* CoPtNi [Imm2]: GGA-PBEsol net moment 0.97 μB per atom
* rutile germanium oxide [P4$_{2}$/mnm]: DFT-LDA volume 9.1 Å³ per atom [experimental value: volume = 9.22 Å³/atom (diffraction)]
* TiHf$_{2}$N$_{3}$ [Immm], (010) surface, d$_{slab}$ = 4.5 Å: r2SCAN+rVV10 (remark: doubtful: it includes the strain energy of another functional's geometry) surface energy 1.97 J/m²
* Al$_{5}$N$_{2}$P$_{2}$As [R3m]: SevenNet-0 (machine-learned potential) lowest optical phonon at the zone centre (negative if imaginary) 55.79 cm⁻¹
* ordered Zr$_{0.5}$Ti$_{0.5}$Si [Pmn2$_{1}$], (100) surface, d$_{slab}$ = 7.4 Å: r2SCAN meta-GGA (remark: doubtful: it includes the strain energy of another functional's geometry) surface energy 1.91 J/m²
* TiSiN$_{2}$O [Cc], (010) surface, d$_{slab}$ = 8.7 Å: HSEsol computed band gap 3.01 eV
* IrCoNiSi6 [I4mm], (100) surface, 3.8 Å film: GGA-PBEsol work function 4.66 eV
* VHf$_{2}$CN$_{2}$ [Imm2], (010) surface, d$_{slab}$ = 8.9 Å: r2SCAN+rVV10 (remark: not the ground state; doubtful) density of states within about 0.2 eV of the Fermi level 0.324 states/eV per atom